First-principles data

SevenNet-0 (machine-learned potential) run on MnCoNi₂ in Pmmm, -1.6% biaxial strain in the (001) plane (remark: not the ground state) finished: average volume per atom = 11 Å^3/atom
PBEsol run on Li₂SrSnS₄ in I4̄2m finished: average volume per atom = 22 Å^3/atom; vs expt.: volume = 21.94 Å³/atom (296 K, diffraction)
MACE-MPA-0 (machine-learned potential) run on Mg₂ZnO₃ in I4/mmm finished: average volume per atom = 10 Å^3/atom
PET-OMat-S (machine-learned potential) run on ordered CoGa₀.₅Al₀.₅ in P4/mmm, +2% uniaxial strain along [110] finished: average volume per atom = 12 Å^3/atom
PBEsol run on Ba2FeVO6 in Pmm2 finished: average volume per atom = 12 Å^3/atom
PET-OMAD-S (machine-learned potential) run on CsCl-type PtAl, -1.5% biaxial strain in the (001) plane finished: average volume per atom = 14 Å^3/atom
PET-OMat-S (machine-learned potential) run on K₄HgP₂ in R3̄m finished: average volume per atom = 37 Å^3/atom; vs expt.: volume = 35.78 Å³/atom (diffraction)
r2SCAN run on VCoSi in F4̄3m finished: average volume per atom = 13 Å^3/atom; vs expt.: VCoSi (Pnma): volume = 12.23 Å³/atom (293 K, diffraction)
PBE run on Sc₂InAl₂N₅ in R3̄m, -3.6% biaxial strain in the (11-20) plane finished: average volume per atom = 10 Å^3/atom
PET-OMat-S (machine-learned potential) run on Ga₂Al₂AsSb₃ in R3m, -1.5% uniaxial strain along [0001] finished: average volume per atom = 28 Å^3/atom
r2SCAN run on lonsdaleite (C) finished: average volume per atom = 6 Å^3/atom; vs expt.: volume = 5.66 Å³/atom (diffraction)
PBE+D3(BJ) run on Mo₃VSe₈ in Pmm2 finished: average volume per atom = 19 Å^3/atom
PBE run on InAlO₃ in P6₃/mmc finished: average volume per atom = 11 Å^3/atom
PET-MAD-S 1.6 (machine-learned potential) run on rock-salt LiCl in Fm-3m, +1% biaxial strain in the (001) plane finished: average volume per atom = 17 Å^3/atom; vs expt.: unstrained LiCl (Fm-3m): volume = 17.00 Å³/atom (diffraction)
LDA run on RbInZr₂O₆ in I4̄2m, at 2 GPa finished: average volume per atom = 13 Å^3/atom
PBEsol run on CsRbSn₂Cl₆ in P4/mmm finished: average volume per atom = 33 Å^3/atom